Experiment gives O2Ru (P42/mnm) a volume of 10.45 Å³/atom (diffraction). With SevenNet-l3i5 (machine-learned potential), we obtain for rutile O2Ru a cell volume per atom of 11 Å3/atom.

When GaHSnSr (P3m1) is measured, the volume is 22.59 Å³/atom (diffraction). With LAK, we obtain for trigonal GaHSnSr [P3m1] a cell volume per atom of 23 Å3/atom.

As measured, SiV3 (Pm-3n) has a volume of 13.30 Å³/atom (diffraction). With r²SCAN, we obtain for A15 SiV3 a cell volume per atom of 13 Å3/atom.

Experimentally, Au (Fm-3m) has a plasma energy of 8.83 eV (optical constants). With PBE, we obtain for cubic Au [Fm-3m] a density of states within about 0.2 eV of the Fermi energy of 0.285 states/eV per atom, a Fermi-surface average of vF of 13.66 10⁵ m/s, a direction-averaged Drude plasma frequency of 8.821 eV and a bulk resistivity × MFP, directional mean of 8.781 10⁻¹⁶ Ω m².

With SevenNet-l3i5+D3(BJ) (machine-learned potential), we obtain for rhombohedral N2SiZn [R3m] (biaxially strained by +1.5% in the (0001) plane, cell otherwise fixed) an elastic strain energy of 6.788 meV/atom and a mean biaxial stress (tension positive) of 6.730 GPa.

With PBEsol, we obtain for tetragonal IrTa2W [P4/mmm] a density of states within about 0.2 eV of the Fermi energy of 0.628 states/eV per atom, a Voigt–Reuss–Hill shear modulus of 91.80 GPa, a Young's modulus E in the Hill approximation of 248.1 GPa, an elastic stiffness c11 of 374.8 GPa, an elastic stiffness c12 of 257.2 GPa and an elastic stiffness c13 of 200.4 GPa.

With HSE06, we obtain for rhombohedral As2BGa [R3m] (uniaxially strained by +1.5% along [0001]) a calculated minimum vertical band gap of 1.011 eV.

With PBEsol, we obtain for tetragonal Al2RuTa [I4/mmm] a K0 of 183 GPa.

With PBEsol, we obtain for ZrW2 [Fd-3m] (+1% biaxial strain in the (110) plane, other dimensions held) an electron-phonon mass enhancement parameter λ of 0.220 and an electron mean free path at 300 K of 13.79 nm.

Calculations on 2H-Si (uniaxially strained by +1.6% along [11-20]) with modified Tersoff (force field) yield an elastic strain energy of 2.648 meV/atom and a uniaxial stress σ (positive in tension) of 2.654 GPa.

Calculations on diamond cubic Sn with LDA (VWN) yield a density of states within about 0.2 eV of the Fermi energy of 0.089 states/eV per atom.

Calculations on elpasolite Cs2F6NaY [Fm-3m] with PBEsol yield a ν (Hill average) of 0.270, an isotropic aggregate VP of 3.750 km/s, a vt (polycrystal) of 2.104 km/s and a Debye temperature from elastic constants of 265.0 K.

Calculations on cubic BaCl2 with HSE06 yield a calculated minimum vertical band gap of 6.929 eV.

Calculations on tetragonal AgCaFTe [P4/nmm] with LDA yield a Voigt–Reuss–Hill shear modulus of 29.53 GPa, a Young's modulus E in the Hill approximation of 77.44 GPa, an elastic stiffness c11 of 116.2 GPa, an elastic stiffness c12 of 46.56 GPa and an elastic stiffness c13 of 52.67 GPa.

With r²SCAN, we obtain for tetragonal ordered Hf0.5Zr0.5N [P4/nmm] an a of 3.223 Å, a c of 9.109 Å, a D_calc of 10.45 g/cm^3 and a nearest-neighbor distance averaged over all atoms of 2.248 Å.

Calculations on zinc-blende AlP with SCAN yield a cell volume per atom of 20 Å3/atom.